Formula & Symmetry & Case & Method & Remark & Result & experiment \\
\hline
ZnSiN₂ & R3m & - & r²SCAN+D4 & - & hole mass (harmonic mean over directions) 0.690 m_e & - \\
Cs₂AgSbCl₆ double perovskite & Fm3̄m & +3.6% biaxial strain in (111), no Poisson relaxation & PBEsol & - & hole mass (harmonic mean over directions) 0.423 m_e; energy relative to the unstrained cell 13.55 meV/atom; mean in-plane stress, positive in tension 1.957 GPa & - \\
CuInO₂ & R3̄m & in the unit cell of CuRhO₂ & PBEsol & doubtful & hole mass (harmonic mean over directions) 1.831 m_e & - \\
MgZn2O3 & I4/mmm & - & MS2 & doubtful & hole mass (harmonic mean over directions) 0.820 m_e & - \\
zinc-blende GaP & - & +2.4% biaxial strain in (001), no Poisson relaxation & LDA & - & hole mass (harmonic mean over directions) 0.168 m_e & unstrained GaP (zincblende, F-43m): hole mass = 0.62 m_e \\
defect chalcopyrite ZnGa2Te4 & I-4 & - & PBE+D4 & - & hole mass (harmonic mean over directions) 0.207 m_e & - \\
wurtzite AlN & P6₃mc & biaxially strained by +2% in the (0001) plane & PBEsol+D3 & - & hole mass (harmonic mean over directions) 0.623 m_e & - \\
zinc-blende AlP & F4̄3m & external pressure of 8 GPa & WC & - & hole mass (harmonic mean over directions) 0.362 m_e & - \\
BNO₄ & I4̄ & - & PBEsol & doubtful & hole mass (harmonic mean over directions) 2.604 m_e & - \\
ZB InP & - & - & PBE+D3 & - & hole mass (harmonic mean over directions) 0.124 m_e & hole mass = 0.6 m_e (300 K) \\
NaCl-type SrS & - & - & optB86b-vdW & - & hole mass (harmonic mean over directions) 0.521 m_e & - \\
wurtzite ZnS & - & external pressure of 10 GPa & PBEsol & - & hole mass (harmonic mean over directions) 0.456 m_e; shear modulus (Hill average) 30.94 GPa; Young's modulus (Hill average) 85.52 GPa; elastic constant C11 162.5 GPa; elastic constant C12 104.0 GPa & ZnS (P63mc) at ambient pressure: hole mass = 0.49 m_e (in the basal plane, top), shear modulus = 33.3 GPa (single crystal), Young's modulus = 87.3 GPa (single crystal), C11 = 131.2 GPa, C12 = 59 GPa (single crystal, ultrasonic) \\
sphalerite-type CdSe & - & - & LDA & - & hole mass (harmonic mean over directions) 0.137 m_e & CdSe (P63mc): hole mass = 0.6 m_e \\
KI & Fm-3m & - & PBEsol & - & hole mass (harmonic mean over directions) 0.983 m_e; shear modulus (Hill average) 6.09 GPa; Young's modulus (Hill average) 15.66 GPa; elastic constant C11 29.63 GPa; elastic constant C12 3.46 GPa; elastic constant C44 3.44 GPa & shear modulus = 6.21 GPa, Young's modulus = 14 GPa, C11 = 27.1 GPa (ultrasonic pulse technique), C12 = 4.1 GPa (NaCl structure, 298 K, adiabatic), C44 = 3.64 GPa (ultrasonic pulse technique) \\
KLiTe & P4/nmm & external pressure of 2 GPa & LDA & doubtful & hole mass (harmonic mean over directions) 0.579 m_e & - \\
CaMoO₄ & I4₁/a & in the unit cell of SrMoO₄ & LDA & - & hole mass (harmonic mean over directions) 2.298 m_e & - \\
BaMg₂Sb₂ & P3̄m1 & - & GLLB-SC & - & hole mass (harmonic mean over directions) 0.275 m_e & - \\
zinc-blende BeS & F-43m & - & r²SCAN+D3(BJ) & - & hole mass (harmonic mean over directions) 0.464 m_e & - \\
antifluorite Li₂Se & Fm3̄m & - & RPBE & - & hole mass (harmonic mean over directions) 0.592 m_e & - \\
NaSbN₂ & R3̄m & - & PBEsol & - & hole mass (harmonic mean over directions) 1.733 m_e & - \\
LiNbO2 & P63/mmc & - & r2SCAN & - & hole mass (harmonic mean over directions) 0.632 m_e & - \\
GaAlPSb & Pmm2 & - & PBE & - & hole mass (harmonic mean over directions) 0.163 m_e & - \\
löllingite (FeAs₂) & - & - & r2SCAN & doubtful & hole mass (harmonic mean over directions) 0.689 m_e & - \\
SnSi₅ & I4̄m2 & - & LDA & doubtful: the gap is so narrow that the bands may be inverted & hole mass (harmonic mean over directions) 0.193 m_e & - \\
YGaN₂ & P3m1 & biaxially strained by -2.25% in the (112̄0) plane & mBJ & doubtful & hole mass (harmonic mean over directions) 2.463 m_e & - \\
2H-CuGaO₂ & - & - & PBEsol & doubtful & hole mass (harmonic mean over directions) 3.455 m_e & - \\
cubic BAs & - & biaxially strained by +3% in the (001) plane & LDA & - & hole mass (harmonic mean over directions) 0.222 m_e; energy relative to the unstrained cell 22.63 meV/atom; mean in-plane stress, positive in tension 8.710 GPa & - \\
CdInGaTe4 & I-4 & - & r²SCAN+rVV10 & - & hole mass (harmonic mean over directions) 0.220 m_e & - \\
Rb2AgBiCl6 & Fm-3m & - & PBEsol & - & hole mass (harmonic mean over directions) 0.381 m_e & - \\
InAl₂P₂As & P3m1 & - & PBEsol & - & hole mass (harmonic mean over directions) 0.251 m_e; shear modulus (Hill average) 38.49 GPa; Young's modulus (Hill average) 98.53 GPa; elastic constant C11 133.1 GPa; elastic constant C12 49.03 GPa & - \\
TiSiC₂ & P4̄m2 & - & vdW-DF-cx & - & hole mass (harmonic mean over directions) 0.736 m_e & - \\
NaAsCO & R3m & - & LDA & doubtful & hole mass (harmonic mean over directions) 1.171 m_e & - \\